[DFT-r2SCAN] monoclinic In2GeS4 (C2/m, no. 12): calculated lowest direct bandgap = 1.34 eV
[DFT-HSE06] BeSiP2 (I-42d): calculated lowest direct bandgap = 1.85 eV, density = 2.48 g/cc, energy above the convex hull of competing phases = -148 meV per atom
[HSE06+D3] Si2Te (P2/c): calculated lowest direct bandgap = 1.23 eV, density = 4.27 g/cc, energy above the convex hull of competing phases = 87 meV per atom
[DFT-r2SCAN] trigonal Ca3N2 (P-3m1, no. 164): calculated lowest direct bandgap = 2.60 eV [lab value: Ca3N2 (α, anti-bixbyite, Ia-3): band gap = 1.55 eV]
[DFT-HSE06] rhombohedral In6TeO12 (R-3, no. 148): calculated lowest direct bandgap = 2.93 eV, calculated E_gap with SO coupling = 2.93 eV
[DFT-HSE06] orthorhombic SnRb2O2 (P2_12_12_1, no. 19): calculated lowest direct bandgap = 3.02 eV
[DFT-HSE06] tetragonal HgAg2SiTe4 (I-42m, no. 121): calculated lowest direct bandgap = 0.67 eV
[r²SCANh] orthorhombic SnGe3O8 (Immm, no. 71): calculated lowest direct bandgap = 3.21 eV, calculated E_gap with SO coupling = 3.21 eV, density = 6.50 g/cc, energy above the convex hull of competing phases = 44 meV per atom
[DFT-HSE06] monoclinic Sn2La2O7 (P2_1/c, no. 14): calculated lowest direct bandgap = 3.60 eV, calculated E_gap with SO coupling = 3.60 eV [lab value: Sn2La2O7 (pyrochlore, Fd-3m): band gap = 4.3 eV]
[DFT-HSE06] cubic Sm2SrO4 (Fd-3m, no. 227) (remark: 4f levels left out): calculated lowest direct bandgap = 5.17 eV
[DFT-HSE06] CdI2-type HfSe2: calculated lowest direct bandgap = 2.26 eV [lab value: smallest direct gap = 2.02 eV (1T, reflectivity)]
[DFT-HSE06] monoclinic TaFeSr2O6 (P2_1/c, no. 14): calculated lowest direct bandgap = 3.68 eV [lab value: TaFeSr2O6 (alloy, Pnma): band gap = 2.08 eV (nanostructure, diffuse reflectance)]
[DFT-HSE06] LaBO3 (Pnma): calculated lowest direct bandgap = 6.70 eV, density = 5.31 g/cc, energy above the convex hull of competing phases = -62 meV per atom [lab value: LaBO3 (high-temperature monoclinic, P21/m): density = 5.06 g/cm³ (directly measured density)]
[DFT-HSE06] monoclinic GaMnCuS3 (Cm, no. 8): calculated lowest direct bandgap = 2.06 eV
[DFT-HSE06] tetragonal InZn2CuSe4 (I-42m, no. 121): calculated lowest direct bandgap = 1.43 eV, calculated E_gap with SO coupling = 1.34 eV, density = 5.40 g/cc, energy above the convex hull of competing phases = 4 meV per atom
[DFT-HSE06] In3CrO6 (Ia-3): calculated lowest direct bandgap = 3.25 eV